Computed values

- MoZr2TiN4 (molybdenum zirconium titanium nitride) (Cmmm, orthorhombic): r2SCAN meta-GGA density 7.239 g/cm³, mean distance to the nearest neighbour 2.178 Å, mean distance from the Mo site to its 6 nearest neighbours 2.298 Å
- NaLiCdO2 (sodium lithium cadmium oxide) (P3m1, trigonal), +3% biaxial strain in the (11-20) plane: MACE-MPA-0 (machine-learned potential) volume 13.5 Å³ per atom
- In2AlNSb2 (P3m1): DFT (PBEsol) lowest optical phonon at the zone centre (negative if imaginary) 27.54 cm⁻¹, resistivity from phonons at 300 K (in the basal plane) 90.08 μΩ cm, resistivity from phonons at 300 K (along c) 180.8 μΩ cm, electron-phonon coupling constant λ 0.465, electrons' mean free path at 300 K 5.077 nm
- Mg5S2Se3TeZn (P1, triclinic): GLLB-SC electron effective mass 0.25 electron masses
- Mo2Ru3Ir2Rh (Amm2): PET-OMat-S (machine-learned potential) formation energy -0.24 eV per atom
- CaCd3O4 (Pm-3m): r2SCAN meta-GGA calculated band gap 0.44 eV
- ordered Si0.25Ge0.75O2 (P-4, tetragonal): HSE06 hybrid DFT calculated band gap 6.13 eV
- BaSrBeAs2 (barium strontium beryllium arsenide) (Cmc2_1, orthorhombic): DFT (PBEsol) (remark: without LO-TO splitting) highest zone-center phonon 503 cm⁻¹
- MgCu4Tl (F-43m): SG4 formation energy -0.02 eV per atom
- Fe3Ge (iron germanide) (Pm-3n, cubic): r2SCAN meta-GGA magnetic moment 2.00 μB per atom; vs experiment: Fe3Ge (hexagonal DO19, P63/mmc): saturation moment per atom 1.637 μB (5 K, VSM magnetometry)
- intermetallic NiAl2 (Fm-3m, cubic): WC density of states within about 0.4 eV of the Fermi level 0.451 states/eV per atom
- La4Y4BiSb3 (lanthanum yttrium bismuth antimonide) (I4mm, tetragonal): r2SCAN meta-GGA density 6.471 g/cm³, mean distance to the nearest neighbour 3.311 Å, lattice constant a 6.551 Å, lattice constant c 17.76 Å, mean distance from Bi to its 9 nearest neighbours 3.356 Å, mean distance from Sb to its 9 nearest neighbours 3.337 Å